compound	space group	case	theory	remark	result	observed
aluminum chloride	-	Si at the Al position in a sheet, 1 in every 8 substituted	WC	-	ionization energy 5.50 eV	-
SnSSe	P3m1	ultrathin sheet, layer count 4	DFT-HSE06	doubtful	ionization energy 6.80 eV	-
Al₃InZn₂O₈	Cm	neutral Al monovacancy (site 2 of 3), simulation box of 28 atoms	DFT-PBE	-	mean outward shift of the defect site's first shell of neighbours 0.309 Å; largest shift of a host atom 0.903 Å	-
cobalt	Fm-3m	-	DFT-r2SCAN	-	density of states within about 0.4 eV of the Fermi level 0.747 states/eV per atom; spin polarisation near the Fermi level -66.66 %; largest spin moment on one atom 1.921 μB	Co (cubic close-packed (fcc), nanocrystalline, Fm-3m): ordered moment = 1.8 μB (film, 21.6 nm, for Co, 300 K, SQUID magnetometry)
Co₃IrSi₄	R3	neutral antisite Si on the Co sublattice, 32-atom host supercell, chemical potentials taken from the elemental phases	PET-OMat-S (machine-learned potential)	-	formation energy 3.61 eV	-
Ni₃Fe₂(001) surface	Immm	12.7-Å-thick slab	EAM (force field)	-	surface energy 1.96 J/m²	-
α-cristobalite silica	-	B at the Si position, 1 in every 8 substituted	WC	doubtful: it includes the strain energy of another functional's geometry	substitution energy 3.27 eV	-
Hg₃Li	-	(0001) surface slab, thickness ~7 Å, Au replacing the outermost Hg atoms	AM05	-	density of states within about 0.2 eV of the Fermi level 0.347 states/eV per atom	-